Simulation summary

When AuZnAs in P-43m is calculated with HSE06 (remark: doubtful), the density of states within about 0.4 eV of the Fermi level is 0.298 states/eV per atom.

When TaTiIr10 in Pmmm (-2% biaxial strain in the (001) plane) is calculated with r2SCAN, the density of states within about 0.4 eV of the Fermi level is 0.706 states/eV per atom and the mean in-plane stress, positive in tension is -13.03 GPa.

When YMn3Ga9 in #12 (+1.5% uniaxial strain along [001]) is calculated with PBEsol, the density of states within about 0.4 eV of the Fermi level is 0.640 states/eV per atom, the spin polarisation near the Fermi level is -12.82 %, the largest spin moment on one atom is 1.780 μB, the energy relative to the unstrained cell is 1.324 meV/atom and the uniaxial stress, positive in tension is 1.792 GPa.

When Pt5Zn3 in Pbam is calculated with PBEsol, the density of states within about 0.4 eV of the Fermi level is 0.537 states/eV per atom, the shear modulus (Hill average) is 72.74 GPa, the Young's modulus (Hill average) is 196.7 GPa, the Poisson's ratio (Hill average) is 0.352, the longitudinal speed of sound in a polycrystal is 4.322 km/s and the transverse speed of sound in a polycrystal is 2.067 km/s.

We ran HSE06 on GaAlNSb in Cm (Cm order with 58% unlike pairs) (remark: doubtful: a label or description may not fit the structure that was computed) and found that its density of states within about 0.4 eV of the Fermi level is 0.128 states/eV per atom.

When Ti2Re2S7Se in P3m1 (at 2 GPa) is calculated with LDA, the density of states within about 0.4 eV of the Fermi level is 0.648 states/eV per atom and the largest spin moment on one atom is 0.001 μB.

When triclinic MnFeAu$_{4}$Pd$_{3}$ in P1, No. 1 is calculated with r2SCAN, the density of states within about 0.4 eV of the Fermi level is 0.479 states/eV per atom, the spin polarisation near the Fermi level is -39.37 % and the largest spin moment on one atom is 4.317 μB.

We ran MN15-L on Si9C7 in P3m1 (at 8 GPa) and found that its density of states within about 0.4 eV of the Fermi level is 0.153 states/eV per atom.

When Sn4S5Se2Te in P3m1 (-2.25% uniaxial strain along [11-20]) is calculated with LDA, the density of states within about 0.4 eV of the Fermi level is 0.162 states/eV per atom.

When Pd9NiAg2 in P4/mmm is calculated with PBEsol+SOC, the density of states within about 0.4 eV of the Fermi level is 1.261 states/eV per atom and the largest orbital moment on one atom, in size is 0.103 μB.

We ran r²SCAN+rVV10 on trigonal AlP$_{2}$N$_{3}$ in P$\bar{3}$m1, No. 164 and found that its density of states within about 0.4 eV of the Fermi level is 0.172 states/eV per atom.

When cubic CaIn$_{5}$O$_{8}$ in F$\bar{4}$3m, No. 216 (at 10 GPa) is calculated with MS-B86bl, the density of states within about 0.4 eV of the Fermi level is 0.081 states/eV per atom.

When CeLi2In in Fm-3m is calculated with MS-PBEl, the density of states within about 0.4 eV of the Fermi level is 1.212 states/eV per atom, the spin polarisation near the Fermi level is 71.32 % and the largest spin moment on one atom is 0.885 μB.

When monoclinic HfZr$_{3}$Si$_{8}$ in Cm, No. 8 (atomic ordering with Cm symmetry) is calculated with r²SCAN+D3(BJ)-ATM, the density of states within about 0.4 eV of the Fermi level is 0.252 states/eV per atom.

When W4NiGaS8 in F-43m is calculated with r2SCAN, the density of states within about 0.4 eV of the Fermi level is 0.425 states/eV per atom, the shear modulus (Hill average) is 44.06 GPa, the Young's modulus (Hill average) is 119.7 GPa, the elastic constant C11 is 187.6 GPa, the elastic constant C12 is 116.7 GPa and the elastic constant C44 is 50.97 GPa.

We ran EV93 on trigonal In$_{2}$PAs in P$\bar{3}$m1, No. 164 and found that its density of states within about 0.4 eV of the Fermi level is 0.338 states/eV per atom.

When orthorhombic Be$_{8}$HfNb$_{3}$ in Fmmm, No. 69 is calculated with HISS, the density of states within about 0.4 eV of the Fermi level is 0.281 states/eV per atom.

We ran PBEsol on hexagonal TiCr$_{2}$RuC$_{2}$ in P6$_{3}$/mmc, No. 194 and found that its density of states within about 0.4 eV of the Fermi level is 0.784 states/eV per atom, its shear modulus (Hill average) is 129.3 GPa, its Young's modulus (Hill average) is 336.7 GPa, its elastic constant C11 is 472.9 GPa, its elastic constant C12 is 160.3 GPa and its elastic constant C13 is 191.4 GPa.

We ran SCAN on Zr4S5Se2Te in P3m1 (at 4 GPa) (remark: doubtful: the average over energy may be far from the value at the Fermi level itself, and can even change the other way) and found that its density of states within about 0.4 eV of the Fermi level is 0.384 states/eV per atom.

We ran PBEsol on trigonal IrCo$_{2}$ in P$\bar{3}$m1, No. 164 ((0001) biaxial strain, ε = +0.8%) and found that its density of states within about 0.4 eV of the Fermi level is 1.243 states/eV per atom, its largest spin moment on one atom is 1.636 μB, its energy relative to the unstrained cell is 2.836 meV/atom and its mean in-plane stress, positive in tension is 4.983 GPa.

We ran PBEsol on tetragonal CoPd$_{2}$Ni$_{9}$ in P4/mmm, No. 123 and found that its density of states within about 0.4 eV of the Fermi level is 1.417 states/eV per atom, its spin polarisation near the Fermi level is -65.61 % and its largest spin moment on one atom is 1.782 μB.

We ran HSE06 on rhombohedral Ag$_{8}$In$_{3}$Sn in R3m, No. 160 (ε = +3% along [0001], all other strain components zero) and found that its density of states within about 0.4 eV of the Fermi level is 0.317 states/eV per atom, its energy relative to the unstrained cell is 5.459 meV/atom and its uniaxial stress, positive in tension is 2.838 GPa.

When orthorhombic CoPtNi$_{2}$Si$_{4}$ in Amm2, No. 38 (Amm2 atomic arrangement with 60% mixed pairs) is calculated with PBEsol (remark: doubtful: it relaxed to a cell whose proportions differ from the given one's by over 8%), the density of states within about 0.4 eV of the Fermi level is 0.394 states/eV per atom, the highest zone-centre vibration of the computed cell is 527.1 cm⁻¹ and the energy relative to the I4mm order with 100% unlike pairs is -0.233 meV/atom.

When PbHg3Te4 in Amm2 (Amm2 order) is calculated with PBEsol, the density of states within about 0.4 eV of the Fermi level is 0.237 states/eV per atom.

We ran PBEsol on cubic CdCo$_{3}$V$_{4}$O$_{12}$ in Im$\bar{3}$, No. 204 (remark: doubtful) and found that its density of states within about 0.4 eV of the Fermi level is 0.805 states/eV per atom and its spin polarisation near the Fermi level is -22.41 %.

When tetragonal Ca$_{2}$GdIn$_{9}$ in I4/mmm, No. 139 is calculated with rVV10+U, the density of states within about 0.4 eV of the Fermi level is 0.486 states/eV per atom, the spin polarisation near the Fermi level is 0.00 % and the largest spin moment on one atom is 7.200 μB.

We ran BEEF-vdW on orthorhombic Sr$_{2}$PdGa$_{3}$ in Fmmm, No. 69 and found that its density of states within about 0.4 eV of the Fermi level is 0.682 states/eV per atom and its energy relative to the P-6m2 structure is 17.87 meV/atom.

We ran AM05 on cubic PdAgZnAl in P$\bar{4}$3m, No. 215 and found that its density of states within about 0.4 eV of the Fermi level is 0.285 states/eV per atom.

We ran HSE06 on orthorhombic SrCu$_{2}$O$_{3}$ in Pmmn, No. 59 ((010) biaxial strain, ε = +1.6%) and found that its density of states within about 0.4 eV of the Fermi level is 0.199 states/eV per atom.

We ran PBEsol on tetragonal Ba$_{2}$ScSnO$_{6}$ in P4/mmm, No. 123 (P4/mmm atomic arrangement with 67% mixed pairs) and found that its density of states within about 0.4 eV of the Fermi level is 0.714 states/eV per atom and its energy relative to the Fm-3m order is 10.76 meV/atom.

When tetragonal LaAsSb in P4/nmm, No. 129 is calculated with PBEsol+D3(BJ), the density of states within about 0.4 eV of the Fermi level is 0.684 states/eV per atom.

When orthorhombic TiFe$_{6}$Ge$_{6}$ in Immm, No. 71 is calculated with r2SCAN, the density of states within about 0.4 eV of the Fermi level is 0.478 states/eV per atom, the spin polarisation near the Fermi level is -20.69 % and the largest spin moment on one atom is 2.467 μB. As measured, TiFe6Ge6 (P6/mmm) has an ordered moment of 1.68 μB (for Fe, 2 K, powder neutron diffraction).